First-principles data

compound; symmetry; functional; result; lab value
Y₃Ag₂In₄; C2/m, no. 12; r²SCAN; "principal component of the electric field gradient at the silver site 11.8 ×10²¹ V/m²; asymmetry parameter η of the Ag EFG tensor 0.12"; -
ZrTiBr6; P-1; r2SCAN+U+rVV10; "distance to the convex hull 0.0 meV atom⁻¹; density 4.20 g/cm3"; -
Ti2Pt2AlSb; I-42d; r²SCAN; electron band mass 0.76 m₀; -
RuCu₂Al₃; P4/mmm, no. 123; r²SCAN; "unscreened Drude plasma energy 5.56 eV; lowest unscreened intraband plasma energy over electric-field directions 4.33 eV; lowest-energy plasmon 19.28 eV; plasmonic figure of merit −ε′/ε″ at 633 nm 0.14; solar absorptance αs (opaque) 40 %; fraction of daylight transmitted by a 10-nm-thick film 30 %"; -
MnI₂; P3̄m1, no. 164; r2SCAN+U+rVV10; site-averaged Mn spin moment (incl. induced contributions) 5 μ_B; -
La₄AsPSe₂; P2/m, no. 10; r2SCAN+rVV10; "centre of gravity of the occupied As 4p states with respect to the Fermi energy -2.56 eV; per-atom electron population of the occupied P(3p) states 3.8; centre of gravity of the occupied P 3p states with respect to the Fermi energy -2.63 eV; per-atom electron population of the occupied Se(4p) states 4.5; centre of gravity of the occupied Se 4p states with respect to the Fermi energy -4.16 eV"; -
MnPd₃Ga₂; P4/mmm, no. 123; r²SCAN; net magnetic moment μ 0.00 μB per atom; -
Fr3GaO3; C2/m; r2SCAN+rVV10; electron band mass 0.26 m₀; -
SrFeF5; P21/c; HSE06; "magnitude of the largest Fe magnetic moment within atomic spheres 4.09 μ_B; magnitude of the largest F magnetic moment within atomic spheres 0.12 μ_B"; -
MgAu₈In₂; Immm, no. 71; r²SCAN; "interband ε2 at 3 eV 7.3; interband ε2 at 5 eV 4.5"; -
DyY₃V₄O₁₆; C222, no. 21; r²SCAN; energy separation between the two highest valence bands 0.03 eV; -
LaNi₄Pd; Cmmm, no. 65; r²SCAN; "mean Bader effective charge QB of La 1.52 e; mean Bader effective charge QB of Ni -0.22 e; mean Bader effective charge QB of Pd -0.66 e"; -
ScSb₂S₄Br; C2/m, no. 12; r2SCAN+rVV10; "absolute value of the nuclear quadrupole coupling constant of bromine 55.1 MHz; highest Br NQR frequency 27.6 MHz"; -
RbNpSbO₆; Imma, no. 74; r²SCAN; "distance to the convex hull 0.0 meV atom⁻¹; energy of cohesion 5.08 eV/atom; density 5.90 g/cm3; ΔEf with SOC -2.369 eV/atom"; -
Fe₁₃Si₃; Amm2, no. 38; r²SCAN; formation energy from the elements -0.12 eV/atom; -
TiCl3; C2/m; r2SCAN+U+rVV10; elastic constant C46 -0.8 GPa; -
RbCaF3; Pm-3m; r²SCAN; "first-order pressure coefficient of the electronic gap 102 meV/GPa; calculated change in band gap per unit volumetric strain -5.59 eV; calculated dE_g^dir/d ln V -5.05 eV; bulk modulus under hydrostatic loading 55.1 GPa"; bulk modulus = 50.33 GPa (cubic perovskite, 298 K, adiabatic, from single-crystal elastic constants, ultrasonic pulse)
Heusler Rh2CuSn; Fm-3m; r²SCAN; volume per atom 14.6 Å^3/atom; volume = 14.51 Å³/atom (diffraction)
CsH₃Se₂O₈; P2₁/c, no. 14; r²SCAN; "mean Bader effective charge QB of Cs 0.94 e; mean Bader effective charge QB of H 0.66 e; mean Bader effective charge QB of Se 2.94 e; mean Bader effective charge QB of O -1.10 e"; -
C₁₁H₁₀ClCuN₃O₂; P1̄, no. 2; r2SCAN+rVV10; "first-order pressure coefficient of the electronic gap 18.4 meV/GPa; calculated change in band gap per unit volumetric strain -0.27 eV; calculated dE_g^dir/d ln V -0.24 eV; bulk modulus under hydrostatic loading 14.9 GPa"; -
NiPt₃Ag₂; P3̄m1, no. 164; r²SCAN; "per-atom electron population of the occupied Ni(3d) states 8.6; centre of gravity of the occupied Ni 3d states with respect to the Fermi energy -2.48 eV; per-atom electron population of the occupied Pt(5d) states 9.1; centre of gravity of the occupied Pt 5d states with respect to the Fermi energy -3.27 eV; per-atom electron population of the occupied Ag(4d) states 9.8; centre of gravity of the occupied Ag 4d states with respect to the Fermi energy -4.72 eV"; -
SrLaRh₂O₆; Imm2, no. 44; r²SCAN; "mean Bader effective charge QB of Sr 1.62 e; mean Bader effective charge QB of La 2.16 e; mean Bader effective charge QB of Rh 1.48 e; mean Bader effective charge QB of O -1.12 e"; -
LaScS₃; Pnma, no. 62; r²SCAN; "absolute value of the nuclear quadrupole coupling constant of scandium 11.4 MHz; highest Sc NQR frequency 2.25 MHz"; -
UNH; R3̄m, no. 166; r²SCAN; "optical dielectric constant (real part, 633 nm) 3.9; imaginary permittivity ε″ at 633 nm 3.5"; -